Computed values

crystal & space group & system & method & remark & result & lab value \\
\hline
C48H20Cl4 & P-1 & at 2 GPa & HSE06+D3(BJ) & doubtful: the cell isn't fully relaxed & computed smallest direct gap 2.728 eV & - \\
C$_{8}$H$_{18}$N$_{2}$S$_{4}$ & C2/m & - & ωB97X & - & computed smallest direct gap 7.783 eV & - \\
rubidium tantalum telluride (Rb$_{3}$TaTe$_{4}$) & I$\bar{4}$3m & - & HSE03 & - & computed smallest direct gap 1.892 eV; hole mass (harmonic mean over directions) 0.864 m_e & - \\
trigonal tellurium & - & - & DFT-LDA & doubtful: the gap is so narrow that the bands may be crossed or inverted & computed smallest direct gap 0.053 eV & band gap 0.33 eV (hexagonal) \\
silicon dioxide (SiO$_{2}$) & I4/m & - & HSE06 hybrid DFT & - & computed smallest direct gap 8.492 eV & SiO2 (P42/mnm): optical gap 8.75 eV (single crystal, 290 K, optical absorption threshold) \\
barium lanthanum potassium sulfide (BaLaKS$_{3}$) & Cmcm & - & HSE06 hybrid DFT & doubtful: the cell's symmetry or starting geometry may have kept it from a lower structure & computed smallest direct gap 2.944 eV & - \\
lithium silver fluoride (Li$_{2}$AgF$_{3}$) & P$\bar{3}$m1 & - & rSCAN & - & computed smallest direct gap 2.843 eV & - \\
indium gallium phosphide (InGaP$_{2}$) & P3m1 & -4.5% biaxial strain in the (0001) plane & HSE06@PBE & - & computed smallest direct gap 1.417 eV & unstrained Ga0.5In0.5P (alloy, F-43m): band gap 1.9 eV (298 K, direct, random alloy (disordered Ga/In)) \\
Sn$_{2}$FeC$_{6}$P$_{6}$ & P$\bar{3}$1m & - & r2SCAN0 & - & computed smallest direct gap 2.144 eV & - \\
silicon phosphide (SiP) & C2/m & - & HSE06+D3(BJ) & - & computed smallest direct gap 1.669 eV & SiP (Cmc21): band gap 1.71 eV \\
cubic barium disilicide & - & -1.2% biaxial strain in the (001) plane & GW (G0W0 from r2SCAN) & doubtful & computed smallest direct gap 0.334 eV & BaSi2 (Pnma): smallest direct gap 1.39 eV (film, 500 nm, 295 K, direct absorption edge from photocurrent spectrum) \\
calcium hafnium nitride (CaHfN$_{2}$) & I4$_{1}$/amd & on the lattice of CaTiN2 & r2SCAN meta-GGA & doubtful: the gap is so narrow that the bands may be crossed or inverted & computed smallest direct gap 0.080 eV & - \\
C$_{6}$H$_{2}$Ga$_{2}$Cl$_{2}$O$_{4}$ & P$\bar{1}$ & +1.6% uniaxial strain along [100], other dimensions held & HSE06+D3 & - & computed smallest direct gap 2.309 eV; energy relative to the unstrained cell 0.348 meV/atom; uniaxial stress, positive in tension 0.550 GPa & - \\
AlB3P3As & Cm & - & HLE17 & - & computed smallest direct gap 1.737 eV & - \\
chalcopyrite copper aluminum sulfide & - & +2.25% shear strain between [100] and [001] & HSE06 hybrid DFT & - & computed smallest direct gap 3.183 eV; hole mass (harmonic mean over directions) 0.783 m_e; energy relative to the unstrained cell 1.493 meV/atom; shear stress 1.131 GPa & unstrained CuAlS2 (I-42d): hole mass 1.1 m_e (single crystal, heavy holes, topmost valence band V1, from exciton translation mass 1.0-1.3, exciton reflectivity analysis); unstrained CuAlS2 (chalcopyrite, I-42d): band gap 3.5 eV \\
barium calcium hafnium sulfide (Ba$_{3}$CaHf$_{2}$S$_{8}$) & P$\bar{3}$m1 & - & r2SCAN meta-GGA & - & computed smallest direct gap 2.707 eV & - \\